DFT results

| Formula | Space group | Functional | Mean atomic volume [Å3/atom] | experiment |
|---|---|---|---|---|
| ZrRuNiSi2 | I-4m2 | SevenNet-0 (machine-learned potential) | 14.8 | - |
| Mg2GeSiN4 | Pc | PET-MAD-S 1.6+D3(BJ) (machine-learned potential) | 11.1 | - |
| zinc-blende GeC | F-43m | GFN1-xTB (tight binding) | 12.4 | - |
| Ir3Pt | Pmmn | MACE-MPA-0 (machine-learned potential) | 14.6 | - |
| Al3P2As | Imm2 | MACE-MPA-0 (machine-learned potential) | 21.5 | - |
| Ni2GeSi | P21/m | MACE-MPA-0 (machine-learned potential) | 12.9 | - |
| MnBi | P6_3/mmc | PBE | 23.0 | volume = 24.50 Å³/atom (diffraction) |
| Sn2GeSeTe2 | P3m1 | PET-OMAD-S (machine-learned potential) | 27.8 | - |